Calculated properties

GW (G0W0@HSE06) gives cubic BaZrO3 (ε_[001] = -2%, uniaxial) a theoretical band gap of 5.12 eV. Experimentally, unstrained BaZrO3 (Pm-3m) has a band gap of 5.02 eV (powder, diffuse reflectance).
HSE06 predicts that Nb2Ru in I4/mcm (using the Nb2Fe cell parameters) has a theoretical band gap of 0.00 eV.
SCAN+rVV10 predicts that Te2AsPI2 in Pm has a theoretical band gap of 0.93 eV.
HISS predicts that Ti3W3Au2 in R32 has a theoretical band gap of 0.00 eV.
LDA (VWN) gives Mg2AgAu4 in I4/mmm a theoretical band gap of 0.00 eV.
HSE06 predicts that zinc-blende CdS has a theoretical band gap of 1.91 eV. Experimentally, it has a band gap of 2.4 eV (sphalerite).
HISS gives LaSH in P-6m2 a theoretical band gap of 3.30 eV.
DD-r²SCANH predicts that K2ZnGeO4 in I-4 has a theoretical band gap of 6.61 eV.
HSE12s gives ZrNi2P2 in I4/mmm a theoretical band gap of 0.00 eV.
HSE06 predicts that Rb2TlI3 in Immm ((001)-plane biaxial strain: -0.75%) has a theoretical band gap of 4.18 eV.
r2SCAN predicts that BaAgSb in P-6m2 (remark: doubtful: the gap is so narrow that the bands may be crossed or inverted) has a theoretical band gap of 0.12 eV.
HSE06 predicts that Ru4Zn2AlGe in P4/mmm has a theoretical band gap of 0.00 eV.